DFT results

[r²SCAN] hexagonal ScMg₂Si₂ [P6₃/mmc, no. 194]: formation energy = -0.15 eV per atom
[r²SCAN] NbSn2 [Fddd], no spin: volume = 22.5 Å³ per atom; vs experiment: NbSn2 (Fddd): volume = 22.12 Å³/atom (diffraction)
[HSE06] orthorhombic SiNCl [Pca2₁, no. 29]: calculated band gap = 7.00 eV
[GGA-PBEsol] cubic Ti₂CrPt [Fm-3m, no. 225]: formation energy = -0.53 eV per atom